When Bi4AsO4Br [C2/m] (at 2 GPa) is calculated with GGA-PBE, the volume is 19.3 Å³/atom.
When Ga4N3P [Imm2] is calculated with PET-OMAD-S+D3(BJ) (machine-learned potential), the formation energy is -0.14 eV/atom.
When 1T-tin diselenide (+2% [1-100] uniaxial strain, lateral dimensions fixed) is calculated with revTPSS, the calculated smallest direct gap is 0.730 eV. In the lab, unstrained SnSe2 (CdI2 type, P-3m1) shows a smallest direct gap of 1.62 eV (single crystal, 300 K, forbidden direct transitions, optical absorption edge).
We ran GGA-PBE on SnSi6C7 [R3m] (-2.4% uniaxial strain along [0001]) and found that its calculated smallest direct gap is 2.187 eV.
When fluorite-type lead fluoride is calculated with GW (G₀W₀@PBE), the calculated band gap is 6.18 eV. In experiments on it, the band gap is 5.0 eV (cubic).
We ran PET-OMat-S (machine-learned potential) on MnFePtNi [Pmmm] and found that its volume is 12.9 Å³/atom.
When sodium silicide [C2/c] (biaxial ε∥ = +0.8%, (001) plane) is calculated with HSE06@PBE, the calculated band gap is 1.70 eV.
When InGa5As2N8 [P-42m] is calculated with GGA-PBEsol, the density is 5.882 g/cm³, the mean distance to the nearest neighbour is 1.996 Å, the lattice constant a is 4.650 Å, the lattice constant c is 9.469 Å and the mean distance from the As site to its 4 nearest neighbours is 2.115 Å.
When Na2H3CO4F [P2_1/m] (biaxial ε∥ = -2%, (010) plane) is calculated with GGA-PBEsol, the electron effective mass is 0.59 m_e.
When VTi3O8 [C222] (at the lattice parameters of NbTi3O8) is calculated with GGA-PBE, the largest spin moment on one atom is 0.754 μB.
When MnFePt [P3m1] is calculated with GGA-PBEsol (remark: not the ground state), the mean Fermi velocity is 3.046 10⁵ m/s, the spin polarisation near the Fermi level is 15.34 % and the largest spin moment on one atom is 3.176 μB.
When TaCuAl2 [I4/mmm] (+3.38% shear, axes [100] and [001]) is calculated with optB86b-vdW, the calculated band gap is 0.00 eV.
When Mn3Fe2RuAs3 [Amm2] (+1.6% uniaxial deformation along [100]) is calculated with GGA-PBE, the lattice constant a is 3.517 Å, the lattice constant b is 10.93 Å, the lattice constant c is 6.430 Å, the density is 8.091 g/cm³, the mean distance to the nearest neighbour is 2.443 Å and the shortest distance from Mn to its first shell of neighbours is 2.511 Å.
When Mg3ZnO4 [P4/mmm] is calculated with GGA-PBE, the density is 4.308 g/cm³, the mean distance to the nearest neighbour is 2.124 Å, the lattice constant a is 3.022 Å, the lattice constant c is 8.538 Å and the shortest distance from Zn to another atom is 2.137 Å.
We ran SevenNet-0 (machine-learned potential) on SrPbTi2O6 [I-42m] (+2.25% biaxial strain in the (110) plane) and found that its energy relative to the unstrained cell is -2.951 meV/atom and its mean in-plane stress, positive in tension is 2.082 GPa.
When Pb3ZrTi2O9 [P4mm] (+3% uniaxial deformation along [110]) is calculated with GGA-PBE, the lattice constant a is 3.998 Å, the lattice constant c is 13.22 Å, the density is 7.487 g/cm³, the mean distance to the nearest neighbour is 2.048 Å, the shortest distance from O to its first shell of neighbours is 1.749 Å and the longest distance from O to its first shell of neighbours is 2.080 Å.
When TiMo3CN3 [P3m1] (biaxial ε∥ = -0.8%, (0001) plane) is calculated with LAK, the density of states within about 0.2 eV of the Fermi level is 0.296 states/eV per atom.
We ran r²SCAN on cotunnite-type zirconia [Pnma] and found that its density is 6.744 g/cm³, its mean distance to the nearest neighbour is 2.151 Å, its lattice constant a is 5.577 Å, its lattice constant b is 3.350 Å, its lattice constant c is 6.497 Å and its mean distance from the Zr site to its 7 nearest neighbours is 2.195 Å. In experiments on ZrO2 (phase not stated), the density is 5850 kg/m³.
When zinc silicon nitride [P-6m2] is calculated with RPBE+D3, the volume is 11.6 Å³/atom.
When strontium subnitride [R-3m] is calculated with PBE+D3(BJ), the density of states within about 0.2 eV of the Fermi level is 0.338 states/eV per atom and the mean Fermi velocity is 4.472 10⁵ m/s.
We ran GGA-PBEsol on Ag2CuAl [P3m1] (+1.6% uniaxial deformation along [11-20]) and found that its mean transverse strain is -0.546 %.
We ran GGA-PBEsol on lithium antimonide [P4/mmm] and found that its density of states within about 0.2 eV of the Fermi level is 0.457 states/eV per atom and its mean Fermi velocity is 5.547 10⁵ m/s.
When ordered Sn0.125Si0.875 [R3] is calculated with GFN1-xTB (tight binding), the lowest optical phonon at the zone centre (negative if imaginary) is 66.26 cm⁻¹.
When MnFe2Ni3 [P2/m] is calculated with GGA-PBEsol, the lattice constant a is 4.318 Å, the lattice constant b is 2.463 Å, the lattice constant c is 6.081 Å, the density is 8.801 g/cm³, the mean distance to the nearest neighbour is 2.449 Å and the β of the conventional cell is 90.62 °.
We ran GGA-PBEsol on PtCoNi2Si4 [Pm] and found that its volume is 12.5 Å³/atom.
When Hf3Ge3N8 [R-3m] is calculated with PET-OMAD-S (machine-learned potential), the volume is 11.6 Å³/atom.
We ran MS2 on Cs2HgGeBr6 [P4/mmm] (biaxial ε∥ = -3%, (001) plane) and found that its density of states within about 0.4 eV of the Fermi level is 0.068 states/eV per atom.
When Ga3AlN4 [C2/m] (on the lattice of Sc3AlN4) is calculated with HSE06, the calculated smallest direct gap is 1.480 eV. Experimentally, Ga3AlN4 (alloy, P63mc) has a band gap of 3.95 eV (film, 106 nm, 300 K, spectroscopic ellipsometry).
When AuAg2Sb [P-6m2] is calculated with PBEsol+D3(BJ), the calculated band gap is 0.00 eV.
We ran WC on Fe2PtNi [Pmmm] (under biaxial strain of +1.6% in the (010) plane, other dimensions fixed) and found that its magnetic moment is 1.62 μB/atom.
We ran PET-OMat-S (machine-learned potential) on GdInPb [P6_3/mmc] and found that its elastic constant C11 is 47.45 GPa, its elastic constant C12 is 70.98 GPa, its elastic constant C13 is 22.51 GPa, its elastic constant C33 is 70.43 GPa and its elastic constant C44 is 17.83 GPa.
We ran GGA-PBEsol on Lu2RhCoC2 [Pmmm] (biaxial ε∥ = -0.75%, (100) plane) and found that its longest distance from Lu to its first shell of neighbours is 2.440 Å and its strain normal to the (100) plane is 0.277 %.